Computed values

Compound  Space group  System  measured  Functional  Remark  Result
orthorhombic GeS  Pnma  Rh on Ge's site  -  the study of a defect in HSE06 (with r2SCAN+rVV10's lattice and size correction)  -  defect's donor level by HSE06, below the conduction-band bottom 1.23 eV; defect's acceptor level by HSE06, above the valence-band top 0.94 eV; defect's deepest level by HSE06, from the nearer band edge 0.75 eV
3C-SiC  -  Be-on-Si substitution (Be_Si)  -  the study of a defect (r2SCAN, along one configuration coordinate)  -  width of the defect's emission band at half its height, at 300 K 0.34 eV; defect's Huang-Rhys factor 5.4
MnZn  Fd-3m  -  MnZn (Pm-3m): volume = 14.47 Å³/atom (diffraction)  r²SCAN  -  volume 13.9 Å³/atom
Gd2Al3  R-3m  -  -  r²SCAN  -  shear modulus 40 GPa; Young's modulus 100 GPa
Mg5ZnO6  C2/m  -  -  r²SCAN  -  energy of formation -2.73 eV/atom
Hf2Co2Zn  Immm  -  -  r²SCAN  -  volume 15.4 Å³/atom
Ca5Ni2Sb  I4/mcm  interstitial Cl atom (Cl_i)  -  r²SCAN  -  binding energy of one added Cl atom 3.47 eV; volume that one added Cl atom takes up 12.9 Å³; change of the cell's net moment with one Cl atom added 1.15 μB
zircon-type ZrSiO4  -  -  band gap = 6.5 eV (body-centred tetragonal, approximate), density = 4.56 g/cm³ (tetragonal, 293 K)  HSE  -  calculated least direct gap 6.77 eV; calculated band gap with spin-orbit coupling 6.49 eV; density 4.66 g/cm³; energy above competing phases -20 meV/atom
TaMo4  I4/mmm  -  -  r²SCAN  -  density 11.67 g/cm³; energy above competing phases -2 meV/atom; cohesive energy 6.21 eV/atom; states at Fermi level 0.37 per eV per atom
alpha-N2O4  -  -  density = 1.979 g/cm³ (solid, 78 K)  r2SCAN+rVV10  -  density 2.09 g/cm³; energy above competing phases -66 meV/atom; cohesive energy 3.70 eV/atom
CsBiCl4  C2/c  -  -  r2SCAN+rVV10  -  shear modulus 5 GPa; Young's modulus 13 GPa
Ca3MoO6  R-3  (11-20) surface  -  r2SCAN+rVV10  -  surface energy 1.10 J/m2
Cu4Sn  I4/m  -  -  r²SCAN  -  mean energy of a set of vacancies 0.55 eV
Ca7Ta12SiO38  R3  -  -  r²SCAN  -  density 6.39 g/cm³; energy above competing phases 180 meV/atom; cohesive energy 6.93 eV/atom
Cs2SnTe4(101)  Pnma  -  -  the study of adsorption in HSE06+D4 (starting from r2SCAN+rVV10's structures)  at this coverage  adsorption energy of H by HSE06+D4 0.70 eV
InAsO3  R3m  -  -  DD-RSH-CAM with spin-orbit coupling  -  calculated excess of the least direct gap over the band gap by DD-RSH-CAM 0.95 eV